C3H6Cl9N7OP6 in P-1
functional: r2SCAN+rVV10
mean atomic volume: 16.4 Å3/atom
lab value: volume 16.89 Å³/atom (120 K, diffraction)

BaBi4Cu3O12 in Im-3
functional: r2SCAN+U
mean atomic volume: 13.5 Å3/atom

Ti9In3O2 in C2
functional: r²SCAN
mean atomic volume: 15.7 Å3/atom

Y6Ir2O in P21/c
functional: r²SCAN
mean atomic volume: 23.6 Å3/atom

Fr5PaO5 in C2/m
functional: r2SCAN+rVV10
mean atomic volume: 26.4 Å3/atom

FeCoRuAl in F-43m
functional: r²SCAN
mean atomic volume: 12.4 Å3/atom

SrNiRuGa2 in I-4m2
functional: r²SCAN
mean atomic volume: 18.8 Å3/atom

TiNiCuIn in F-43m
functional: r²SCAN
mean atomic volume: 14.4 Å3/atom

Na3Bi2PuS6 in C2/m
functional: r²SCAN
mean atomic volume: 23.9 Å3/atom

Y4NiSe2S in P2/m
functional: r²SCAN
mean atomic volume: 23.0 Å3/atom

La3Zn2In2 in C2/m
functional: r²SCAN
mean atomic volume: 28.5 Å3/atom

GeSb3Se6 in R3
functional: r2SCAN+rVV10
mean atomic volume: 30.0 Å3/atom

Sc3CoGa2 in Pnma
functional: r²SCAN
mean atomic volume: 18.6 Å3/atom

UNpBr6 in C2/m
functional: r2SCAN+rVV10
mean atomic volume: 36.2 Å3/atom

C16H20MnN6O8 in P-1
functional: r2SCAN+rVV10
mean atomic volume: 8.5 Å3/atom

Ca2MnPt3Ga4 in P-4m2
functional: r²SCAN
mean atomic volume: 18.7 Å3/atom